Computed values

crystal & space group & system & experiment & method & bulk modulus [GPa] \\
\hline
Sc4PtAu2Ga & R-3m, #166 & - & - & DFT (PBEsol) & 115 \\
IrCu & I41/amd, #141 & - & - & HSE06 hybrid DFT & 251 \\
LiScRhSb & F-43m & - & - & BLYP & 100 \\
Fe3As & Pm-3m, #221 & - & - & optB88-vdW & 125 \\
strontium digallide & P6/mmm, #191 & - & - & PET-OMAD-S (machine-learned potential) & 40 \\
Nb5Au & C2/m & - & - & PET-MAD-S 1.6 (machine-learned potential) & 150 \\
PtPdZnGa & P4mm, #99 & - & - & r2SCAN meta-GGA & 177 \\
In3Al4As4Sb3 & R3m, #160 & - & - & SevenNet-0 (machine-learned potential) & 48 \\
SrCu3Al2 & P6/mmm & - & - & SevenNet-0 (machine-learned potential) & 79 \\
TaAg & P4/mmm, #123 & - & - & DFT (PBEsol) & 179 \\
Hf3Zr3PtNi & R3, #146 & - & - & DFT (PBEsol) & 135 \\
FeCo4Zn2Sn & P4/mmm, #123 & - & - & DFT (PBEsol) & 189 \\
awaruite (Ni3Fe) & - & - & - & r2SCAN meta-GGA & 210 \\
Zr2InTe4 & P2/m, #10 & - & - & r2SCAN meta-GGA & 26 \\
B13C2 & R-3m, #166 & - & bulk modulus = 239 GPa (trigonal boron carbide, ordered, single crystal, 293 K, single-crystal XRD in diamond anvil cell) & r2SCAN meta-GGA & 230 \\
Nb4ZrFe5 & P4/mmm, #123 & at p = 6 GPa & - & DFT (PBEsol) & 231 \\